Calculated properties

compound  space group  system  experiment  functional  result
alpha-elemental gallium  -  at 5 gigapascals  -  PBE  density of states N(E) averaged over approximately EF ± 0.2 eV 0.200 states/eV per atom
rhombohedral SnGa3Ca3Ge2H3  R3  -  -  PBE  me* 0.20 m0
anatase hafnium(IV) oxide  -  -  HfO2 (P21/c): volume = 11.53 Å³/atom (diffraction)  PET-OMAD-S (machine-learned potential)  volume per atom 13.8 A^3/atom
C3Si5  P-4m2  -  -  PBEsol  density of states N(E) averaged over approximately EF ± 0.2 eV 0.205 states/eV per atom